MoV2S6 in P-6m2, No. 187
functional: MS-B86bl
magnetic moment: 0.22 μ_B/atom

C6H2Br2N2O in P212121, at 1 GPa
functional: BLYP+D3(BJ)
electron band mass: 3.86 m_e

Cu4Pd in Immm, No. 71
functional: HSEsol
calculated band gap: 0.00 eV

LuSiO in R-3m
functional: DFT-HSE06
calculated lowest direct bandgap: 1.656 eV
hole eff. mass (directional harmonic avg.): 0.620 m_e
median photon energy of the optical transitions: 4.654 eV

SnCd3Si2O8 in C2/m, No. 12, in the Mg3SnSi2O8 lattice
functional: DFT-PBEsol
strong-absorption onset (α = 10 μm⁻¹): 2.028 eV
optical reflectance for 589 nm light: 26.00 %
n at 589 nm: 2.858
k at 589 nm: 0.750
n at 193 nm: 2.183
k at 193 nm: 0.709

Be2CdSe3 in Cc, on the lattice of Be2ZnSe3
functional: DFT-r2SCAN
calculated lowest direct bandgap: 3.122 eV

Rb2K2AuBr2Cl in P2/m
functional: DFT-PBEsol
average volume per atom: 36.5 Å³/atom

Pb4SiGe3 in R3m, No. 160
functional: SevenNet-l3i5 (machine-learned potential)
remark: doubtful: it relaxed to a cell whose proportions differ from the given one's by over 8%
incompressibility: 45 GPa

Sn2CdPbSe4 in Imma, No. 74
functional: DFT-HSE06
calculated band gap: 0.00 eV

C9H5N in P-1, No. 2, P = 1 GPa
functional: rVV10
remark: without LO-TO splitting
top zone-centre optical mode: 3138 cm⁻¹

Al2GaB2Sb5 in R3m, No. 160
functional: DFT-PBEsol
calculated band gap: 0.00 eV

GaInPAs in Pmm2
functional: PBEsol0
calculated band gap: 1.71 eV

Ni4Ir in Immm, No. 71
functional: DFT-r2SCAN
magnetic moment: 0.70 μ_B/atom

C5H5BO4 in P2_1/c, No. 14, +2.4% biaxial strain in (001), no Poisson relaxation
functional: rVV10
calculated band gap: 2.44 eV

SiC in P3m1, No. 156, biaxial ε_∥ = +2%, (11-20) plane
functional: r2SCAN50
calculated band gap: 5.00 eV
measured: unstrained SiC (hexagonal, P63mc): band gap = 3.0 eV (293 K)

Rh2Ni3 in Immm, +1.5% biaxial strain in the (001) plane
functional: PET-OMat-S (machine-learned potential)
E(ε) − E(0): 5.687 meV atom⁻¹
average in-plane stress (σ_xx + σ_yy)/2 (tensile > 0): 4.903 GPa

NiCo4Rh3 in Pm, No. 6
functional: DFT-PBEsol
formation enthalpy: 0.07 eV atom⁻¹

Al2Mn6ScGe4 in P-6m2, No. 187, in the ferromagnetic phase
functional: DFT-r2SCAN
magnetic moment: 1.01 μ_B/atom

Rb2AgCuTe2 in P-6m2, on the lattice of K2AgCuTe2
functional: DFT-PBEsol
incompressibility: 38 GPa

Mg3ZnV2O8 in R-3m, +2.4% uniaxial strain along [0001]
functional: PBE0
highest spin moment of any atom: 1.092 μB

Al4Ga3LiCa2 in P-4m2, No. 115
functional: DFT-PBEsol
calculated band gap: 0.00 eV

ZrTiSe2Te2 in P-3m1
functional: DFT (LDA)
density of electronic states g(E) within roughly 0.2 eV on either side of the Fermi level: 0.338 states/eV per atom

Ni2PtMn in P4/mmm, No. 123, P = 2.5 GPa
functional: BEEF-vdW
average volume per atom: 12.8 Å³/atom

AlGaRh2Fe2Ti2 in P-4m2, No. 115
functional: DFT-PBEsol
remark: without LO-TO splitting
top zone-centre optical mode: 389 cm⁻¹

ZrMgTe2 in P6_3/mmc, No. 194
functional: PET-OMat-S (machine-learned potential)
formation enthalpy: -0.80 eV atom⁻¹

SnSSe in Pmc2_1, No. 26
functional: r2SCAN+D3(BJ)
calculated band gap: 0.92 eV
measured: SnSSe (alloy, P-3m1): band gap = 1.59 eV (nanostructure, diffuse reflectance)

Ta2TiSiC4 in P3m1, +2% biaxial strain in the (10-10) plane
functional: DFT-r2SCAN
c-axis length: 10.98 Å
mass density: 7.665 g/cm3
⟨d_NN⟩: 2.005 Å
shortest Si–neighbor distance in the first coordination shell: 1.925 Å
maximum first-shell Si–neighbour separation r_max: 2.004 Å
out-of-plane strain normal to (10-10): -1.800 %

rock-salt ZnO in Fm-3m, No. 225
functional: DFT-PBEsol
average volume per atom: 9.7 Å³/atom
measured: ZnO (P63mc): volume = 11.90 Å³/atom (293 K, diffraction)

Ca4HgTe4S in Immm
functional: MS1
remark: doubtful: it includes the strain energy of another functional's geometry
formation enthalpy: -1.41 eV atom⁻¹

Hf2Mn3Ru in R-3m
functional: DFT-PBEsol
average volume per atom: 14.2 Å³/atom

InSc2S in R-3m, No. 166
functional: PBEsol+SOC
density of electronic states g(E) within roughly 0.2 eV on either side of the Fermi level: 0.519 states/eV per atom
average v_F: 3.845 10⁵ m/s

ScGeBiTe4, sheet, +1% biaxial strain in its plane
functional: DFT (LDA)
remark: doubtful
EA: 5.16 eV